When a neutral V<sub>H</sub> center (site 1 of 2) in monoclinic Li<sub>3</sub>H<sub>3</sub>N<sub>2</sub> in Pm (32-atom supercell, referenced to the pure elements) is calculated with r²SCAN, the E<sub>f</sub> is 2.23 eV.

We ran GGA-PBEsol on a Cd<sub>Si</sub> center in ε-CoSi (1 out of 16) (remark: doubtful) and found that its substitution energy is 3.20 eV.

When monoclinic Sc<sub>6</sub>Co<sub>3</sub>As<sub>2</sub>P in C2 is calculated with r²SCAN, the average distance d<sub>avg</sub> from As to the 9 nearest atoms is 2.696 angstrom and the average distance d<sub>avg</sub> from P to the 9 nearest atoms is 2.647 angstrom.

We ran r2SCAN+SOC on orthorhombic Ir<sub>4</sub>AgRh<sub>2</sub> in Amm2 (remark: doubtful: it includes the strain energy of another functional's geometry) and found that its Ir<sub>4</sub>Rh<sub>3</sub>–Ir<sub>4</sub>Ag<sub>3</sub> mixing energy (I4/mmm endmembers as reference) is 113.5 meV atom⁻¹.

When a Co<sub>Bi</sub> center in hexagonal Bi<sub>2</sub>Si<sub>3</sub>O<sub>9</sub> in P6<sub>3</sub>/m (1 out of 4) is calculated with SCAN+rVV10 (remark: doubtful: it includes the strain energy of another functional's geometry), the substitution energy is 2.11 eV.

We ran r2SCAN+SOC on a (010)-oriented surface of monoclinic SrInClBr<sub>2</sub> in P2<sub>1</sub>/m (7.1-Å-thick slab) and found that its E<sub>surf</sub> is 0.22 J/m2.

We ran LDA on rhombohedral Mn<sub>2</sub>Fe<sub>2</sub>Co in R3m and found that its density of states N(E) averaged over approximately E<sub>F</sub> ± 0.2 eV is 1.554 states/eV per atom.

When a Ga<sub>Se</sub> center in monoclinic Ag<sub>2</sub>SeO<sub>3</sub> in P2<sub>1</sub>/c (1 out of 8) is calculated with LDA, the calculated largest gap near E<sub>F</sub> is 1.191 eV and the calculated occupied-unoccupied gap is 0.168 eV. In experiments on undoped Ag2SeO3 (P21/c), the band gap is 3.72 eV (powder, diffuse reflectance).